{"compound": "CaCO3", "space_group": "Pnma", "method": "PBE+D3", "electron effective mass [electron masses]": 1.32}
{"compound": "Ga3AlP4", "space_group": "Amm2", "method": "PBE0@PBE", "calculated smallest direct gap [eV]": 2.916}
{"compound": "RhVCoO4", "space_group": "Imma, orthorhombic", "method": "DFT-r2SCAN", "magnetic moment [μB per atom]": 0.00}
{"compound": "PbMgLi2", "space_group": "P63/mmc, hexagonal", "system": "(10-10)-plane biaxial strain: +2.4%", "method": "DFT-PBEsol", "lattice constant c [Å]": 8.850, "density [g/cm³]": 4.434, "mean distance to the nearest neighbour [Å]": 2.870, "shortest distance from Pb to its first shell of neighbours [Å]": 2.811, "longest distance from Pb to its first shell of neighbours [Å]": 3.241, "strain normal to the (10-10) plane [%]": -0.841}
{"compound": "AlGaAsSb", "space_group": "R3m, rhombohedral", "method": "PBE+D4", "lowest optical phonon at the zone centre (negative if imaginary) [cm⁻¹]": 58.24}
{"compound": "PbGe2SiO8", "space_group": "P3m1, trigonal", "method": "DFT-r2SCAN", "electron effective mass [electron masses]": 0.47}
{"compound": "polar orthorhombic ZrO2", "method": "GW (G₀W₀@PBE)", "calculated smallest direct gap [eV]": 5.499, "experiment": "ZrO2 (monoclinic, P21/c): smallest direct gap = 5.3 eV (electron energy loss spectroscopy)"}
{"compound": "Ag2As2S3Te3", "space_group": "Cm, monoclinic", "method": "MACE-MPA-0 (machine-learned potential)", "volume [Å³ per atom]": 30.1}